Simulation summary

Crystal & Symmetry & experimental value & Functional & Volume [Å³/atom] \\
\hline
Ir4Zn2GaGe & P4/mmm & - & r²SCAN & 13.6 \\
BaInPbH & P3m1 & - & r2SCAN+rVV10 & 27.0 \\
rhombohedral Ba₄NiOs₂O₁₂ & R-3m & - & r2SCAN+U & 13.6 \\
tetragonal Sr₂Mg₃Au₄Al & P-4m2 & - & r²SCAN & 23.2 \\
Ca6RuTe2 & P-62m & - & r2SCAN+rVV10 & 29.4 \\
Ti12Zn3Sn & Pmmm & - & r²SCAN & 16.5 \\
tetragonal Ba₁₁P₁₀ & I4/mmm & - & r2SCAN+rVV10 & 30.8 \\
monoclinic CaVO₂(PO₄) & P2₁/c & - & r²SCAN & 11.8 \\
CaAu5In & I-4m2 & - & r²SCAN & 20.1 \\
Li7NbN4 & P42/nmc & Li7NbN4 (Pa-3): volume 9.89 Å³/atom (diffraction) & r²SCAN & 9.8 \\
Na6CoSe4 & P63mc & - & r²SCAN & 24.1 \\
SbTeCl & P3m1 & - & r2SCAN+rVV10 & 31.1 \\
orthorhombic CsPO₃ & Pnma & - & r²SCAN & 19.8 \\
triclinic MgAg₅Au₅ & P-1 & - & r²SCAN & 18.2 \\
SrCaAgGe & F-43m & - & r²SCAN & 26.3 \\
rhombohedral La₄ZnGa₂ & R-3m & - & r²SCAN & 29.4 \\
trigonal LaAuSb & P3m1 & LaAuSb (P63/mmc): volume 26.13 Å³/atom (295 K, diffraction) & r2SCAN+rVV10 & 26.8 \\
monoclinic La₆CO₃N₂ & C2/m & - & r²SCAN & 18.2 \\
monoclinic TlCoInCl₆ & C2 & - & r2SCAN+U+rVV10 & 27.8 \\
triclinic K₃RhO₃ & P-1 & - & r²SCAN & 19.8 \\
tetragonal NaTl₂GdF₆ & I4/m & - & r²SCAN & 17.4 \\
tetragonal IrPtAl₂ & P4/mmm & - & r²SCAN & 13.9 \\
trigonal Cu₄Zn₃Al₂ & P-3m1 & - & r²SCAN & 12.8 \\
rhombohedral K₂PbTe₃O₁₂ & R-3m & - & r²SCAN & 15.1 \\